As1 Sb1 Sr3 (space group Pmmn, #59) | DFT-HSE06 | volume 35.7 Å³ per atom
ordered Ba0.5Ca0.5Au5 (space group Pmmm, #47), neutral Vac_Au (site 1 of 5), pure-element reservoirs, 24-atom supercell | mBEEF (remark: doubtful: it includes the strain energy of another functional's geometry) | formation energy 0.70 eV
Hf2ZrPt2Se10 (space group Cm) | N12-SX | calculated band gap 1.20 eV
Si2 Ti3 (space group P4/mbm, #127) | DFT-PBEsol | formation energy -0.83 eV per atom
inverse Heusler Fe2CoSi (space group F-43m, #216), (110) facet, slab thickness = 7.8 Å | DFT (LDA) | calculated band gap 0.00 eV
Al5 Co3 Ru2 (space group P4/mmm, #123), (101) facet, slab thickness = 11.3 Å | DFT-HSE06 | work function 3.94 eV
L12 MnPt3, Ir_Pt, doped with 4.17% iridium | DFT-r2SCAN (remark: doubtful: differences from other cells or methods may come from unequal k-meshes, smearings or other settings) | net spin moment of the cell 34.69 μB
Ge2 Pd1 Zr2 (space group P4/mbm, #127), (100) facet, slab thickness = 9.9 Å | DFT-r2SCAN | surface energy 1.86 J/m²
cubic perovskite SrFeO3 (space group Pm-3m, #221), Nb_Sr, substitution level 1/8 | DFT-PBEsol (remark: doubtful) | substitution energy 0.88 eV
Mg2 Ni1 O3 (space group P-3m1, #164), (11-20) facet, slab thickness = 6.0 Å | DFT-r2SCAN | largest spin moment on one atom 1.636 μB
MgHf2C (space group R-3m), (11-20) surface, 8.1 Å film | DFT-PBEsol | work function 3.41 eV
Co5 Ta3 Ti3 W1 (space group Imm2, #44) | MACE-MPA-0 (machine-learned potential) | volume 14.3 Å³ per atom
MgZrPd2 (space group Fm-3m), (110) surface, 11.4 Å film | DFT-PBEsol | surface energy 1.49 J/m²
Cd1 Mg2 Mn1 S2 Te2 (space group Cm, #8) | DFT-HSE06 | calculated band gap 2.29 eV
TlCdSb (space group Pnma) | DFT-r2SCAN (remark: doubtful: it relaxed to a cell whose proportions differ from the given one's by over 8%) | density of states within about 0.4 eV of the Fermi level 0.096 states/eV per atom
B1 F1 K1 O4 P1 (space group Cc, #9), neutral Vac_F, 48-atom supercell | DFT-r2SCAN | calculated widest gap near the Fermi level 3.539 eV | calculated gap between filled and empty levels 2.502 eV
Ca2La2Ru (space group P2/m), Fe substituting for Ru, 1 in 6 | DFT-PBEsol | substitution energy 0.77 eV
Ge3SSeTe (space group Cm), (010) surface, 9.9 Å film | DFT (LDA) | electron affinity 4.39 eV
B2 P1 Sb1 (space group R3m, #160), (11-20) facet, slab thickness = 5.2 Å | vdW-DF-cx (remark: doubtful: it includes the strain energy of another functional's geometry) | surface energy 1.47 J/m²
CdHgS2 (space group P4/mmm) | r2SCAN+rVV10 | density of states within about 0.4 eV of the Fermi level 0.210 states/eV per atom | energy of mixing from CdS and HgS in the Fm-3m structure 7.136 meV/atom
B1 Co1 (space group Pnma, #62) | DFT-r2SCAN | lattice constant a 5.114 Å | lattice constant b 3.045 Å | lattice constant c 3.881 Å | density 7.666 g/cm³ | mean distance to the nearest neighbour 1.950 Å | mean distance from Co to its 7 nearest neighbours 2.094 Å; vs observed: a = 5.25, b = 3.042, c = 3.956 Å (powder X-ray diffraction, on the paper's own axes), density 7.25 g/cm³ (orthorhombic)
ordered Sr1.5Ca0.5Zn (space group P4mm, #99) | r2SCAN+SOC | calculated band gap 0.00 eV
Fe2 Ga1 Ir4 Pd2 Ti4 Zn3 (space group Fmm2, #42) | BLYP (remark: doubtful: it includes the strain energy of another functional's geometry) | energy of mixing from Ti2FeIr2PdZn2 and Ti2FeIr2PdGa2 in the P-4m2 structure -4.331 meV/atom
Bi1 Br5 Sr4 (space group C2/m, #12) | PET-OMat-S (machine-learned potential) | formation energy -1.93 eV per atom
Au1 Pd1 Sc2 (space group P4/mmm, #123), Zr_Sc, substitution level 1/16 | r2SCAN+SOC | density of states within about 0.4 eV of the Fermi level 0.706 states/eV per atom
MgV2O6 (space group C2/m), neutral Mg vacancy, 54-atom cell | DFT (LDA) | net spin moment of the cell 1.99 μB | largest spin moment on one atom 0.326 μB
Ga2 In2 Mg1 (space group P4/mbm, #127), (100) facet, slab thickness = 7.2 Å | DFT-HSE06 (remark: doubtful) | density of states within about 0.2 eV of the Fermi level 0.292 states/eV per atom
RhPSe (space group P213) | PBEsol+DMFT | largest lasting moment of a d shell in the paramagnet 0.000 μB | largest instantaneous moment of a d shell 1.175 μB
Ba2MgAg7 (space group P-4m2), neutral Mg-on-Ag antisite (site 4 of 5), 30-atom cell | DFT-PBEsol | density of states within about 0.4 eV of the Fermi level 0.437 states/eV per atom
Al1 Co2 Ge1 (space group Fm-3m, #225), Ga_Al, substitution level 1/8 | HSEsol | density of states within about 0.4 eV of the Fermi level 0.227 states/eV per atom | spin polarisation near the Fermi level 7.27 % | net spin moment of the cell 13.08 μB | largest spin moment on one atom 1.012 μB
In1 Pd1 Rh1 Y1 (space group F-43m, #216), (110) facet, slab thickness = 9.4 Å | BLYP (remark: doubtful: it includes the strain energy of another functional's geometry) | surface energy 0.55 J/m²
Al3 Fe4 Ta1 (space group P4/mmm, #123) | PBEsol+DMFT | largest lasting moment of a d shell in the paramagnet 0.929 μB | largest instantaneous moment of a d shell 1.879 μB